When NiAs-type MoN in P63/mmc is calculated with PBEsol, the volume is 9.8 Å³/atom. Experimentally, MoN (P63mc) has a volume of 10.01 Å³/atom (diffraction).
When tetragonal K₂Zn₆O₇ in P4₂/mnm (-1.6% equibiaxial strain in (001)) is calculated with HSE06@PBE, the theoretical band gap is 2.63 eV.
We ran PBEsol on a two-dimensional structure of Hf₂S₃Se and found that its ionization energy is 5.92 eV.
We ran optB88-vdW on hexagonal Na₃Bi in P6₃/mmc and found that its volume is 31.0 Å³/atom.